GaAlSe3 (Cmc21)
functional: PET-OMat-S+D3(BJ) (machine-learned potential)
average volume per atom: 23.2 Å^3/atom

YBiCu2Te4 (P2/m)
functional: MACE-MPA-0+D3(BJ) (machine-learned potential)
average volume per atom: 27.2 Å^3/atom

Mg$_2$MnN$_3$ (P$\bar{1}$), -3% uniaxial strain along [001]
functional: PBEsol
distance from N to its farthest first-shell neighbor: 1.813 angstrom
average transverse strain: 1.979 %

silicon tetrafluoride (I$\bar{4}$3m)
functional: vdW-DF-cx
average volume per atom: 16.2 Å^3/atom
measured: volume 15.83 Å³/atom (diffraction)

BaCaTi$_2$O$_6$ (Pmm2), +2.4% biaxial strain in the (100) plane
functional: PBEsol
E$_{strain}$: 8.351 meV atom⁻¹
mean in-plane stress (negative in compression): 4.169 GPa

Cr$_3$Zn$_3$O$_8$ (R$\bar{3}$m), on the lattice of Mo3Zn3O8
functional: PBEsol
theoretical band gap: 0.00 eV

V$_3$Mo$_2$ (R$\bar{3}$m), +3% uniaxial strain along [11-20], other dimensions held
functional: r2SCAN
theoretical band gap: 0.00 eV

yttrium monotelluride (P$\bar{6}$m2)
functional: HSE06
average volume per atom: 29.3 Å^3/atom
measured: YTe (Fm-3m): volume 28.57 Å³/atom (diffraction)

MnCu$_4$Hg$_5$ (P4/mmm), +1.2% biaxial strain in the (001) plane
functional: OFR2
net magnetization: 0.40 Bohr magnetons per atom

Ga$_5$As$_2$Sb$_3$ (I$\bar{4}$m2), +2.4% uniaxial strain along [110]
functional: GW (G₀W₀@r2SCAN)
theoretical band gap: 0.81 eV

Zn2Ga2N2SO (Pm)
functional: LDA
remark: doubtful: it includes the strain energy of another functional's geometry
heat of formation: -0.82 eV atom⁻¹

Ga$_4$Si$_2$TeSe (I$\bar{4}$), at 1 GPa
functional: HSE06
average volume per atom: 24.2 Å^3/atom

RuPtNi3Al5 (P4mm)
functional: PET-OMat-S (machine-learned potential)
heat of formation: -0.73 eV atom⁻¹

AuBiS$_2$ (R$\bar{3}$m)
functional: r2SCAN+rVV10
theoretical band gap: 0.00 eV

Ca$_2$Ni$_3$Ga (R$\bar{3}$m)
functional: r2SCAN
single-crystal elastic constant C33: 159.7 GPa
single-crystal elastic constant C44: 23.82 GPa
ν (Hill average): 0.318
aggregate compressional wave velocity V$_P$: 5.034 km s⁻¹
isotropic aggregate V$_S$: 2.599 km s⁻¹
θ$_D$ from elastic constants: 343.3 K

manganese ditelluride (Pnnm)
functional: PBEsol+SOC
theoretical band gap: 0.00 eV

TiCo5 (Cm), +1.5% biaxial strain in the (010) plane
functional: EAM (force field)
average volume per atom: 12.3 Å^3/atom

Ba4W2SO7 (C2/m)
functional: PET-MAD-S 1.6 (machine-learned potential)
bulk modulus B$_0$: 115 GPa

TiZnIn2 (P4/mmm)
functional: HSE03
remark: without LO-TO splitting
highest Γ-point phonon frequency: 237 cm^-1

HfNi7 (P-6m2)
functional: SCAN
net magnetization: 0.31 Bohr magnetons per atom

Au$_3$Ni$_4$ (C2/m), spins ferromagnetic
functional: LDA (VWN)
net magnetization: 0.23 Bohr magnetons per atom

Sn$_7$Si$_2$C$_3$ (P3m1), at 6 GPa
functional: OFR2
D(E) averaged from about 0.4 eV below to about 0.4 eV above E$_F$: 0.375 states/eV per atom

Cu$_4$Ni$_2$SiGeO$_{10}$ (Cm), +0.75% uniaxial strain along [001]
functional: PET-OMat-S (machine-learned potential)
E$_{strain}$: 0.390 meV atom⁻¹
σ (uniaxial, tension positive): 1.384 GPa

Sn2Te2Se (Cmc21), -2.25% uniaxial strain along [100], other dimensions held
functional: PBEsol
D(E) averaged from about 0.2 eV below to about 0.2 eV above E$_F$: 0.471 states/eV per atom
E$_{strain}$: 2.778 meV atom⁻¹
σ (uniaxial, tension positive): -1.440 GPa

Nb$_7$Ir (R$\bar{3}$m)
functional: r2SCAN
mass per unit volume: 10.07 g/cm³
nearest-neighbor distance averaged over all atoms: 2.775 angstrom
unit cell dimension a: 9.258 angstrom
c lattice constant: 11.23 angstrom
avg. NN distance at the Ir site (14 neighbors): 3.008 angstrom

Pb$_3$CdSSe$_3$ (P4mm), +1% biaxial strain in the (001) plane, other dimensions held
functional: WC
E$_{strain}$: 2.520 meV atom⁻¹
mean in-plane stress (negative in compression): 1.446 GPa

La$_4$Ni$_8$AgPdSb$_6$ (I$\bar{4}$2m)
functional: PBEsol
D(E) averaged from about 0.4 eV below to about 0.4 eV above E$_F$: 0.615 states/eV per atom

Au$_7$Co (Fm$\bar{3}$m), on the lattice of Ir7Co
functional: HSE06
net magnetization: 0.26 Bohr magnetons per atom

MgLi2SiS2Se2 (Pm), Pm order with 50% unlike pairs
functional: PBEsol
total energy with respect to the C2-ordered phase: 5.512 meV atom⁻¹

Sc$_2$CF$_2$ (P$\bar{3}$m1)
functional: rVV10
remark: without LO-TO splitting
highest Γ-point phonon frequency: 634 cm^-1

scandium phosphide (P$\bar{6}$m2), +1.5% uniaxial strain along [11-20]
functional: r2SCAN
D(E) averaged from about 0.2 eV below to about 0.2 eV above E$_F$: 0.113 states/eV per atom
E$_{strain}$: 1.790 meV atom⁻¹
σ (uniaxial, tension positive): 2.038 GPa

SnWO5 (C2), +1% uniaxial strain along [010]
functional: M06-2X
theoretical band gap: 7.04 eV